Simulation summary

At the DFT-PBEsol level, Sc2NiAl8 (space group P4/mmm) shows a formation energy of -0.49 eV/atom.

According to revTPSS, rhombohedral AuGePSe (space group R3m, rhombohedral) has a density of states within about 0.2 eV of the Fermi level of 0.182 states/eV per atom and a mean Fermi velocity of 4.361 10⁵ m/s.

At the DFT-PBEsol level, orthorhombic CoCuPt₈ (space group Cmmm, orthorhombic) shows a volume of 14.3 Å³/atom.

At the DFT-r2SCAN level, cubic CrMn₂Ni (space group Fm3̄m, cubic) (+3.6% biaxial strain in the (001) plane) shows a density of states within about 0.2 eV of the Fermi level of 0.453 states/eV per atom, a mean Fermi velocity of 2.091 10⁵ m/s, a spin polarisation near the Fermi level of 72.66 %, a largest spin moment on one atom of 3.917 μB, an energy relative to the unstrained cell of 1.756 meV/atom and a mean in-plane stress, positive in tension of 1.680 GPa.

At the PBEsol+DMFT level, Heusler Co₂MnGa (space group Fm3̄m, cubic) shows a largest lasting moment of a d shell in the paramagnet of 3.291 μB and a largest instantaneous moment of a d shell of 3.503 μB.

At the r2SCAN+SOC level, orthorhombic GaB₄N₄Sb (space group Imm2, orthorhombic) shows a density of states within about 0.2 eV of the Fermi level of 0.127 states/eV per atom.

According to optB86b-vdW, Ti4GaSn (space group P-6m2) has a density of states within about 0.2 eV of the Fermi level of 1.039 states/eV per atom.

According to MN15-L, rock-salt BaO has a calculated smallest direct gap of 2.000 eV. In the lab, BaO (Fm-3m) shows a smallest direct gap of 3.98 eV (NaCl type, single crystal, 2 K, direct gap at X point).

At the DFT-HSE06 level, tetragonal AgInGeSe₄ (space group I4̄, tetragonal) (+0.5% uniaxial strain along [001]) shows a mean transverse strain of -0.186 %.

According to DFT-r2SCAN, K2PbSnBi2 (space group P3m1) (remark: without LO-TO splitting) has a highest zone-center phonon of 148 cm-1.

At the DFT-r2SCAN level, trigonal CaZn₇O₈ (space group P3m1, trigonal) shows a static dielectric constant of 9.0.

According to revTPSS, orthorhombic W₂CrMo₃ (space group Amm2, orthorhombic) has a density of states within about 0.4 eV of the Fermi level of 0.641 states/eV per atom.

At the DSH+SOC level, tetragonal Pb₅S₂Se₃ (space group I4/mmm, tetragonal) (+1.5% biaxial strain in the (001) plane) shows a calculated smallest direct gap of 0.264 eV.

According to DFT-r2SCAN, Na2Rh (space group Fm-3m) (at 1 GPa) (remark: doubtful) has a spin polarisation near the Fermi level of -95.59 %.

At the DFT-PBEsol level, tetragonal MoCuAl₄ (space group I4/mmm, tetragonal) shows a resistivity times mean free path, ρλ (in the basal plane) of 28.27 10⁻¹⁶ Ω m², a resistivity times mean free path, ρλ (along c) of 18.17 10⁻¹⁶ Ω m², a Poisson's ratio (Hill average) of 0.235, a longitudinal speed of sound in a polycrystal of 6.965 km/s, a transverse speed of sound in a polycrystal of 4.101 km/s and an elastic Debye temperature of 522.7 K.

According to LDA+U, monoclinic CuF₃ (space group C2/m, monoclinic) has a magnetic moment of 0.50 μB/atom.

At the revTPSS level, Heusler HfCo₂Ga shows a magnetic moment of 0.25 μB/atom. When it is measured, the saturation moment per atom is 0.15 μB.

According to DFT-r2SCAN, ZnHOF (space group R3m) (started as R3m) has a formation energy of -1.80 eV/atom.

At the RS-DDH level, rhombohedral Ga₄TeSeS₂ (space group R3m, rhombohedral) shows a calculated smallest direct gap of 1.278 eV.

At the r2SCAN+D3(BJ) level, orthorhombic SiS₂ (space group Pna2₁, orthorhombic) (remark: without LO-TO splitting) shows a highest zone-center phonon of 575 cm-1. Experimentally, SiS2 (bulk chain structure of edge-sharing tetrahedra, Ibam) has a highest zone-centre phonon of 630 cm⁻¹ (Raman).

According to DFT-HSE06, tetragonal Rh₅InAl₄ (space group P4/mmm, tetragonal) has a lowest optical phonon at the zone centre (negative if imaginary) of 66.53 cm⁻¹.

According to HISS, triclinic MoWF₁₀ (space group P1̄, triclinic) has a magnetic moment of 0.17 μB/atom.

According to DFT-r2SCAN, monoclinic Cd₄Hg₂S₃TeSe₂ (space group Cm, monoclinic) has a lattice constant a of 22.34 Å, a lattice constant b of 4.314 Å, a lattice constant c of 7.036 Å, a density of 6.039 g/cm³, a mean distance to the nearest neighbour of 2.588 Å and a β of the conventional cell of 90.09 °.

According to DFT-r2SCAN, rock-salt LuSe (space group Fm3̄m, cubic) has a volume of 22.0 Å³/atom. As measured, it has a volume of 21.67 Å³/atom (diffraction).

According to BLYP, BaN2 (space group C2/c) has a density of states within about 0.2 eV of the Fermi level of 0.546 states/eV per atom.

According to DFT-PBEsol, hexagonal Nb₂SiC (space group P6₃/mmc, hexagonal) has a volume of 13.6 Å³/atom.

At the DFT-PBEsol level, monoclinic In₂AlGaN₃Sb (space group Cm, monoclinic) (on the lattice of In2AlGaN3As) shows a lowest optical phonon at the zone centre (negative if imaginary) of 29.58 cm⁻¹.

According to DFT-PBEsol, tetragonal PdPtAgGa (space group I4/mmm, tetragonal) (+2% biaxial strain in the (001) plane) has a density of states within about 0.2 eV of the Fermi level of 0.299 states/eV per atom, an energy relative to the unstrained cell of 5.937 meV/atom and a mean in-plane stress, positive in tension of 2.852 GPa.

According to DFT-r2SCAN, cubic Ba₂AlNbO₆ (space group Fm3̄m, cubic) (remark: doubtful) has a hole mass (harmonic mean over directions) of 1.237 m_e.

At the PET-MAD-S 1.6 (machine-learned potential) level, tetragonal LaPdZnGe₂ (space group I4̄m2, tetragonal) (+1% biaxial strain in the (110) plane) shows an energy relative to the unstrained cell of 1.534 meV/atom and a mean in-plane stress, positive in tension of 1.297 GPa.

At the DFT-HSE06 level, tetragonal Ba₂IBr₃ (space group P4̄m2, tetragonal) shows a calculated band gap of 5.16 eV.

According to DFT-HSE06, orthorhombic TaVAu₆ (space group Cmmm, orthorhombic) (remark: without LO-TO splitting) has a highest zone-center phonon of 184 cm-1.